Simulation summary

Al3 O6 Sc1 in R3 | MACE-MPA-0+D3(BJ) (machine-learned potential) | volume per atom 9 Å³ per atom
Ta5NbS4O4 in Pm | PBE | volume per atom 17 Å³ per atom
wolframite InNbO4 | LDA | volume per atom 12 Å³ per atom; vs experimental value: volume 11.96 Å³/atom (diffraction)
Bi1 Sb1 Te3 in R3m | PBE+D3(BJ) | volume per atom 33 Å³ per atom
InGaS2 in P-3m1 | PBE+D3(BJ) | volume per atom 24 Å³ per atom
InSb-I | PBE+D3(BJ) | volume per atom 35 Å³ per atom; vs experimental value: volume 34.12 Å³/atom (diffraction)
CsSbO3 in Pm-3m | r2SCAN | volume per atom 14 Å³ per atom
Ba3 Nb2 O9 Sr1 in P-3m1 | r2SCAN | volume per atom 16 Å³ per atom; vs experimental value: Ba3 Nb2 O9 Sr1 (P63/mmc): volume 16.33 Å³/atom (diffraction)
ordered Zr0.25Hf0.25Ti0.5O2 in P-1 | optB88-vdW | volume per atom 12 Å³ per atom
NbS2Cl2 in C2/m | PBE+D3(BJ) | volume per atom 21 Å³ per atom; vs experimental value: volume 21.75 Å³/atom (diffraction)
Sn8Ge4Pb3Si in P3m1 | r2SCAN | volume per atom 32 Å³ per atom
ordered Ga0.8Al0.2Sb in Imm2 | PBE | volume per atom 30 Å³ per atom
Cd2AsI in R3m | PBEsol | volume per atom 33 Å³ per atom
ordered SnS0.5Se0.5 in Pmn2_1 | PBEsol | volume per atom 25 Å³ per atom
Ag2 Bi1 Na1 Te4 in Fmm2 | PBEsol | volume per atom 35 Å³ per atom
TaNbC2 in Pmm2 | PBEsol | volume per atom 11 Å³ per atom